Calculated properties

Task: estimate the DFT (PBEsol) result for C15 TaV2 (#227) (at 2 GPa).
Answer: resistivity ρ at 300 K 83.5 uOhm cm

Q: What does DFT (PBEsol) give for rock salt calcium sulfide (#225) ((001)-plane biaxial strain: +0.75%)?
A: The density ρ is 2.650 g/cm3, the avg. NN distance rNN is 2.809 Å, the shortest bond length from S to its first coordination sphere is 2.809 Å, the maximum distance from S to its first-shell neighbors is 2.837 Å and the lattice strain Δd/d0 of the (001) planes is -0.248 %.
As measured, unstrained CaS (oldhamite, Fm-3m) has a density of 2.58 g/cm³ (specific gravity).

Task: estimate the DFT (r2SCAN) result for HfTaC2 (P-3m1).
Answer: formation energy from the elements -0.52 eV atom⁻¹

Q: What does AM05 give for barium magnesium antimonide (BaMg2Sb2) (#164) (at 3 GPa)?
A: The hole effective mass mh* harmonically averaged over directions is 0.230 mₑ.

Task: estimate the DFT-LDA result for Zr2Si (dizirconium silicide) (#140).
Answer: density of states N(E) averaged over approximately EF ± 0.2 eV 0.511 states/eV per atom

Task: estimate the DFT (PBE) result for fluorite-type PtSn2 (Fm-3m).
Answer: density of states N(E) averaged over approximately EF ± 0.2 eV 0.355 states/eV per atom and ⟨vF⟩ 9.097 10⁵ m/s

Task: estimate the GFN1-xTB (tight binding) result for 6H-silicon carbide (#186) (uniaxial [0001] strain of +3%).
Answer: hole effective mass mh* harmonically averaged over directions 0.995 mₑ, elastic strain energy 12.88 meV atom⁻¹ and tension-positive uniaxial stress 12.05 GPa
In experiments on unstrained SiC (6H, P63mc), the hole mass is 1 m_e.

Q: What does DFT (PBE) give for rutile magnesium fluoride?
A: The hole effective mass mh* harmonically averaged over directions is 3.036 mₑ.

Q: What does RPBE+SOC give for the Zn-Al compound ZnAl (#227) (remark: doubtful)?
A: The density of states N(E) averaged over approximately EF ± 0.2 eV is 0.350 states/eV per atom.

Q: What does DFT (PBEsol) give for CsCl-type LiAg (Pm-3m)?
A: The cell volume per atom is 15.0 Å³/atom.
Measurements on it find a volume of 15.90 Å³/atom (diffraction).

Q: What does DFT (PBEsol) give for CsO3Br (#160)?
A: The bulk modulus B is 18 GPa.

Task: estimate the HSE06@PBE result for fluorite calcium fluoride (at 16 GPa).
Answer: calculated electronic band gap 10.41 eV
Experiment gives CaF2 (Fm-3m) at ambient pressure a band gap of 11.6 eV (band edge from absorption shoulder above the 11.2 eV exciton peak, VUV optical spectroscopy).